First-principles data

r²SCAN run on BaGe [Cmcm] finished: volume = 33.1 Å³ per atom [experiment: volume = 32.45 Å³/atom (diffraction)]
GGA-PBE run on ordered Ga0.5Al1.5O3 [R3], +2.4% biaxial strain in the (0001) plane finished: lattice constant a = 4.989 Å, lattice constant c = 13.08 Å, density = 4.357 g/cm³, mean distance to the nearest neighbour = 1.915 Å, shortest distance from Ga to its first shell of neighbours = 1.956 Å, longest distance from Ga to its first shell of neighbours = 2.145 Å
GLLB-SC run on Cd5PbS2Se4 [Cm], +1.5% uniaxial strain along [010], other dimensions held finished: mean electron mass = 0.22 electron masses
GGA-PBE run on HfSSe, freestanding sheet, +0.75% biaxial strain in its plane (remark: without LO-TO splitting) finished: top optical phonon = 298 cm⁻¹
PET-OMat-S (machine-learned potential) run on SnAl7 [P4/mmm] (remark: without LO-TO splitting) finished: top optical phonon = 283 cm⁻¹
GGA-PBEsol run on AlLa2O6Ru [P4/mmm], at 4 GPa (remark: doubtful) finished: largest spin moment on one atom = 0.401 μB
GGA-PBEsol run on Ge2NiPd2Ti [P-6m2] finished: density of states within about 0.2 eV of the Fermi level = 0.709 states/eV per atom
r²SCAN run on GeSnO3 [Amm2] finished: calculated band gap = 1.86 eV